DFT results

monoclinic InGa3Al2As6 (C2, no. 5), strained +3.6% in shear between [001] and [010] | HSE06@PBE | calculated E_g (direct): 1.032 eV
monoclinic SnSi7C8 (Pm, no. 6) | SCAN | calculated E_g (direct): 1.889 eV
Ga4AsN3 (P-43m) | r²SCAN0 (remark: doubtful: the k-mesh, or the interpolation on it, may be too coarse) | calculated E_g (direct): 0.890 eV
2H-Si, under biaxial strain of -2.25% in the (0001) plane | GW (G0W0@LDA) | calculated E_g (direct): 2.020 eV [experiment: unstrained Si (Fd-3m): smallest direct gap 3.4 eV (300 K)]
wurtzite HgS (P63mc, no. 186) | PBE0 | calculated E_g (direct): 1.079 eV [experiment: HgS (P3221): band gap 2.0 eV]
trigonal BeZn2SSe2 (P3m1, no. 156) | PBE0 | calculated E_g (direct): 3.733 eV
InGaO3 (Cm) | PW91 | calculated E_g (direct): 1.146 eV [experiment: InGaO3 (β-Ga2O3 type, C2/m): band gap 3.3 eV (approximate)]
fluorite CdF2 (Fm-3m) | DFT (PBEsol) | calculated E_g (direct): 3.384 eV [experiment: smallest direct gap 8.7 eV]
tetragonal Sn3SSeTe (I4mm, no. 107), in the unit cell of Pb3SSeTe | RPBE | calculated E_g (direct): 0.598 eV
monoclinic TiPtS2Se2 (P2/m, no. 10) | PBE+D3(BJ) (remark: doubtful: the gap is so narrow that the bands may be crossed or inverted) | calculated E_g (direct): 0.226 eV
KNbO3 (Amm2), -1% biaxial strain in the (100) plane | HSE06@PBE | calculated E_g (direct): 4.430 eV
trigonal In2AlAs3 (P3m1, no. 156), in the unit cell of In2GaAs3 | PBE+D3(BJ) (remark: doubtful: the gap is so narrow that the bands may be crossed or inverted) | calculated E_g (direct): 0.109 eV
monoclinic GeSiN2O (Cc, no. 9), +2% [010] uniaxial strain | HSE06@PBE | calculated E_g (direct): 5.363 eV
Sn3CO8 (C2) | HSE03 | calculated E_g (direct): 3.273 eV
orthorhombic SnGeN2 (Ima2, no. 46), under biaxial strain of +1.5% in the (001) plane | PBE+D3 | calculated E_g (direct): 1.486 eV
hexagonal GeSb4Te7 (P-3m1) | HSE03 (remark: doubtful: the step to a band edge, which was taken from another method's bands, may not hold here) | calculated E_g (direct): 0.274 eV
trigonal Zn2SSe (P3m1, no. 156), under biaxial strain of +3% in the (0001) plane | HSE06@PBE | calculated E_g (direct): 2.305 eV
monoclinic SnGe2O6 (C2, no. 5), under biaxial strain of +2.4% in the (001) plane | PW91 | calculated E_g (direct): 2.821 eV
hexagonal WSeTe (P63mc, no. 186) | HSE06@PBE | calculated E_g (direct): 1.850 eV
trigonal WMoS2Se2 (P3m1, no. 156), +2% [11-20] uniaxial strain | DFT (PBEsol) | calculated E_g (direct): 1.372 eV [experiment: WMoS2Se2 (alloy, P63/mmc): optical gap 1.74 eV (nanostructure, UV-Vis absorbance)]
tetragonal Ba2HfZrO6 (P4/mmm, no. 123), -1.5% [110] uniaxial strain | HSE06@PBE | calculated E_g (direct): 5.269 eV
tetragonal Ca2TlTaO6 (P4/mmm, no. 123) | r²SCAN+D3(BJ) | calculated E_g (direct): 3.006 eV
zinc blende BeTe | GW (G0W0@PBE) | calculated E_g (direct): 4.676 eV [experiment: smallest direct gap 4.1 eV (298 K)]
GeSb2Te4, freestanding sheet, ε_xx = +2%, other strain components zero, x ∥ shortest lattice vector | revPBE+SOC | calculated E_g (direct): 0.683 eV